Computed values

monoclinic Ag3AsSe3 in C2/c, #15 by r²SCAN → volume 24.2 Å³/atom; vs measured: Ag3AsSe3 (R3c): volume 23.06 Å³/atom (diffraction)
tetragonal YSc2Ga2 in P4/mbm, #127 by r²SCAN → unscreened plasma energy of free electrons 2.80 eV, least unscreened plasma energy over polarisations 1.94 eV, lowest plasmon 13.73 eV, plasmonic quality −ε1/ε2 at 633 nm 0.26, sunlight absorbed by an opaque piece 43 %, daylight through a 10 nm film 33 %
trigonal AgVWO6 in P-31c, #163 by r²SCAN → gap slope with pressure -31.5 meV/GPa, calculated gap slope with log volume 2.24 eV, calculated least direct gap slope with log volume 2.16 eV, hydrostatic bulk modulus 71.1 GPa
monoclinic Y3Zn2Si4 in C2/m, #12 by r²SCAN → permittivity at 633 nm (ε1) 2.8, permittivity at 633 nm (ε2) 25
rhombohedral Ba4Nb2TeO12 in R3m, #160 by r2SCAN shifted to the HSE06 gap → refractive index at long wavelengths 2.05, electronic permittivity 4.21, refractive index at 589 nm 2.10, birefringence at long wavelengths 0.086, birefringence at 589 nm 0.094, Abbe number 32
Cs2CeBr2Cl4 in I4/mmm by r2SCAN+rVV10 → electron density of states mass 39 m_e, effective density of conduction states at 300 K 6e+21 per cm³, distance to the next conduction band 0.20 eV, hole mass 2.0 m_e, hole density of states mass 4.8 m_e, effective density of valence states at 300 K 2.7e+20 per cm³
MgSc2VO6 in P1 by r2SCAN+U → nearest neighbours (V–O) 1.81 Å, nearest neighbours (Mg–O) 2.01 Å, nearest neighbours (Sc–O) 2.03 Å
orthorhombic Nb3AuGa2 in Cmmm, #65 by r²SCAN → electrons per atom (filled shells, Ga 4p) 2.3, band centre from the Fermi level (filled shells, Ga 4p) -3.36 eV
monoclinic Rb2ScPuSe4 in P2/m, #10 by r2SCAN+rVV10 → field gradient Vzz (Sc) 0.87 ×10²¹ V/m², field gradient's asymmetry (Sc) 0.53, quadrupole coupling size (Sc) 4.62 MHz, highest NQR line (Sc) 0.961 MHz
tetragonal La2YRh4Ga3 in P-4m2, #115 by r²SCAN → resistivity times mean free path along worst axis 20.6 ×10⁻¹⁶ Ω m²
Rb2K2HgSb2 in R-3m by r2SCAN+rVV10 → field gradient Vzz (Rb) 5.77 ×10²¹ V/m², field gradient's asymmetry (Rb) 0.00, quadrupole coupling size (Rb) 18.6 MHz, highest NQR line (Rb) 9.31 MHz, field gradient Vzz (K) 0.65 ×10²¹ V/m², field gradient's asymmetry (K) 0.00
rhombohedral Mg2FePtO6 in R3, #146 by HSE06 → sizes of the largest moments within atomic spheres (Fe) 3.93 μB, sizes of the largest moments within atomic spheres (Pt) 0.26 μB
tetragonal EuCoGe3 in I4mm, #107 by r²SCAN → mean Bader charge (Eu) 1.35 e, mean Bader charge (Co) -0.44 e, mean Bader charge (Ge) -0.30 e
orthorhombic Ca2Sb2O5 in Pnma, #62 by r²SCAN → electron density of states mass 1.6 m_e, effective density of conduction states at 300 K 5.3e+19 per cm³, distance to the next conduction band 0.00 eV, hole mass 0.62 m_e, hole density of states mass 1.6 m_e, effective density of valence states at 300 K 5e+19 per cm³
Ag2CuInS4 in I-4 by r²SCAN → energy of formation -0.31 eV/atom
rhombohedral SnP2Se3S3 in R3, #146 by r2SCAN+rVV10 → calculated least direct gap 1.20 eV, calculated band gap with spin-orbit coupling 1.02 eV